Simulation summary

Q: What does PBE give for TbNi4Tl2Si4 (I-42m)?
A: The unit-cell parameter a is 6.805 angstrom and the cell length c is 7.810 angstrom.

Task: estimate the PBE result for NiFe (P-6m2).
Answer: density of states within about 0.2 eV of the Fermi energy 0.845 states/eV per atom, avg. Fermi velocity vF 3.372 10⁵ m/s, spin polarisation in the vicinity of the Fermi level -58.77 % and largest local spin magnetic moment μ_spin 2.567 μ_B
When NiFe (alloy, Fm-3m) is measured, the ordered moment is 2.6 μB (for Fe, neutron diffuse scattering).

Task: estimate the GLLB-SC result for KBiZr2O6 (Amm2) (at p = 8 GPa).
Answer: calculated direct gap Eg,dir 6.790 eV

Task: estimate the HSE06 result for Zn4Se3Te (P3m1).
Answer: calculated VBM–CBM gap 1.61 eV

Q: What does PBEsol give for ruthenium oxide (Pa-3)?
A: The incompressibility is 314 GPa.
Measurements on it find a bulk modulus of 399 GPa (cubic Pa-3).

Q: What does LAK give for a nanosheet of vanadium tribromide?
A: The electron affinity (EA) is 5.68 eV.

Task: estimate the MS2 result for Pd2Ni6GeSi7 (Pm) (uniaxial strain ∥ [010]: -0.75%).
Answer: density of states within about 0.4 eV of the Fermi energy 0.279 states/eV per atom

Task: estimate the LDA result for In3NiSn (Cm).
Answer: enthalpy of formation 0.06 eV/atom